DFT results

Mg2Cd2CaZnO6 in Cm
functional: rSCAN
remark: doubtful: it includes the strain energy of another functional's geometry
heat of formation: -2.1 eV/atom

Mg7Ti in P-6m2, Ag at the Mg position (Ag_Mg) (site 1 of 3), 1 out of 21
functional: GGA-PBE
DOS near EF (about ±0.4 eV): 0.687 states/eV per atom
spin polarisation of the electronic states near the Fermi level: 14.18 %
largest on-site spin moment: 1.135 Bohr magnetons

NbWMoSi6 in Fmm2, neutral Si vacancy (next to 1 Mo, 3 Nb, 5 Si and 1 W), 27-atom cell, from the pure elements
functional: GGA-PBEsol
energy of formation: 3.3 eV

YScGaN3 in P3m1, Cd substituting for Ga, 1 in 4
functional: MACE-MPA-0 (machine-learned potential)
ΔE_sub: 1.8 eV

YCl3 (yttrium chloride) in C2/m
functional: r2SCAN+D3(BJ)
mh* (harmonic average over directions): 1.489 m0

YInN2 in P4/mmm
functional: GGA-PBEsol
density of states at the Fermi level: 0.018 states/eV per atom

SnPbPCl in P2/m
functional: GGA-PBEsol
maximum zone-centre vibrational frequency of the computational cell: 255.8 cm^-1

Pt3Au in C2/c, (001)-oriented surface, 9.1-Å-thick slab
functional: GGA-PBEsol
remark: doubtful
DOS near EF (about ±0.2 eV): 1.298 states/eV per atom

PtSeTe in P3m1, (11-20) surface, 11.8 Å film
functional: r²SCAN
remark: doubtful: it includes the strain energy of another functional's geometry
surface energy σ: 0.9 J m⁻²

graphite (carbon) in P63/mmc, sheet, 4-layer slab
functional: rev-vdW-DF2
work function: 4.5 eV
lab value: C (graphene, P63/mmc): work function 4.6 eV (monolayer)

Ga4SbP3 in P-43m
functional: r²SCAN
remark: doubtful: it includes the strain energy of another functional's geometry
enthalpy of mixing ΔH_mix from the F-43m end members GaP and GaSb: 67.81 meV atom⁻¹

HfWN2 in P-6m2, O at the N position (O_N), O doping level: 25%
functional: GGA-PBEsol
DOS near EF (about ±0.4 eV): 0.403 states/eV per atom

HfZrS2Se2 in P3m1, As at the S position (As_S) (next to 3 Hf), 1 out of 8
functional: PBE+D3(BJ)
ΔE_sub: 2.6 eV

SiGe in R3m, neutral Ge antisite on the Si site (Ge_Si) (next to 1 Ge and 3 Si), biaxially strained by +2.4% in the (0001) plane ({111} in cubic notation), cell of 32 atoms, silicon-rich conditions
functional: PET-OMAD-S (machine-learned potential)
energy of formation: -0.1 eV

Ga4P2AsSb in R3m, (11-20)-oriented surface, 4.0-Å-thick slab
functional: r²SCAN
remark: doubtful: it includes the strain energy of another functional's geometry
surface energy σ: 0.5 J m⁻²

NaCl-type rubidium hydride, neutral vacancy on the H sublattice (V_H), H-rich case, periodic cell with 32 atoms
functional: GGA-PBE
remark: doubtful: it includes the strain energy of another functional's geometry
energy of formation: 1.0 eV